Simulation summary

1. Ca3Mg2As2S2 in C2/m: r2SCAN calculated E$_{gap}$ 1.79 eV
2. BaSrTc2O6 in P4/mmm: HSE06 calculated E$_{gap}$ 2.86 eV
3. Zn$_{2}$TeSe in No. 160: HSE06 calculated E$_{gap}$ 1.55 eV; vs observed: ZnSe0.5Te0.5 (alloy, F-43m): band gap 2.3 eV
4. BiMoO$_{3}$ in No. 14: r²SCAN+rVV10 calculated E$_{gap}$ 0.00 eV
5. Cs$_{3}$Au$_{3}$Bi$_{2}$ in No. 72: HSE06 calculated E$_{gap}$ 1.62 eV
6. FeIn$_{2}$Se$_{3}$S in No. 2: r²SCAN+rVV10 calculated E$_{gap}$ 0.00 eV
7. rhombohedral K$_{2}$Sn$_{2}$O$_{3}$: r2SCAN calculated E$_{gap}$ 1.36 eV
8. Sc$_{2}$Ti$_{2}$O$_{7}$ in No. 12: r2SCAN calculated E$_{gap}$ 4.19 eV
9. K4CaRhNb4O15 in P4/m: SCAN calculated E$_{gap}$ 0.00 eV
10. Sr$_{2}$MoO$_{4}$ in No. 139: r²SCAN+U calculated E$_{gap}$ 1.07 eV
11. beta-Ni$_{2}$P$_{2}$O$_{7}$: r²SCAN+U calculated E$_{gap}$ 4.05 eV
12. AgGaO$_{2}$ in No. 33: r2SCAN calculated E$_{gap}$ 0.72 eV; vs observed: band gap 2.18 eV (β, cristobalite structure)
13. RbBaLuTeO$_{6}$ in No. 216: HSE06 calculated E$_{gap}$ 4.57 eV
14. MgBe$_{6}$C$_{2}$N$_{2}$ in No. 139: HSE06 calculated E$_{gap}$ 2.67 eV
15. GeReO$_{4}$ in No. 12: r2SCAN calculated E$_{gap}$ 1.18 eV
16. MgZnMo$_{2}$N$_{4}$ in No. 164: r2SCAN calculated E$_{gap}$ 0.69 eV
17. TiTe$_{2}$ in No. 166: r²SCAN+rVV10 calculated E$_{gap}$ 0.00 eV; vs observed: TiTe2 (P-3m1): band gap 0 eV (metallic, no gap)
18. NbO(AsO4) in P4/n: HSE06 calculated E$_{gap}$ 5.18 eV
19. AsS in No. 12: r²SCAN+rVV10 calculated E$_{gap}$ 0.39 eV; vs observed: AsS (P21/c): band gap 2.4 eV (single crystal, photoconductivity threshold)
20. Sc$_{2}$VTe$_{4}$ in No. 8: HSE06 calculated E$_{gap}$ 0.90 eV
21. Cd$_{2}$Sb$_{2}$O$_{7}$ in No. 4: HSE06 calculated E$_{gap}$ 1.39 eV
22. NaFe$_{2}$Al$_{2}$H$_{12}$ in No. 115: r2SCAN calculated E$_{gap}$ 0.00 eV
23. Pd$_{5}$As$_{3}$ in No. 59: r²SCAN+rVV10 calculated E$_{gap}$ 0.00 eV; vs observed: Pd5As3 (phase not stated): band gap 0 eV (a metal, no gap)
24. BiCu$_{3}$SnS$_{4}$ in No. 111: r²SCAN+rVV10 calculated E$_{gap}$ 0.00 eV
25. CaIn in No. 221: r2SCAN calculated E$_{gap}$ 0.00 eV
26. MnCoAs in P4/nmm: r2SCAN calculated E$_{gap}$ 0.00 eV
27. CrSBr in Pmmn: HSE06 calculated E$_{gap}$ 1.78 eV; vs observed: optical gap 1.34 eV (295 K, exciton resonance from polarised reflectance)
28. BeAl$_{3}$B$_{6}$O$_{13}$(OH)$_{3}$ in No. 160: HSE06 calculated E$_{gap}$ 8.37 eV
29. K$_{2}$La$_{4}$Al$_{3}$Ta$_{2}$WO$_{18}$ in No. 147: HSE06 calculated E$_{gap}$ 1.45 eV
30. NiPd$_{2}$F$_{6}$ in No. 14: r²SCAN+U+rVV10 calculated E$_{gap}$ 1.75 eV
31. TaFe$_{2}$Rh in No. 129: r2SCAN calculated E$_{gap}$ 0.00 eV
32. Zn$_{7}$Be$_{4}$Si$_{5}$B$_{2}$O$_{24}$ in No. 1: HSE06 calculated E$_{gap}$ 5.40 eV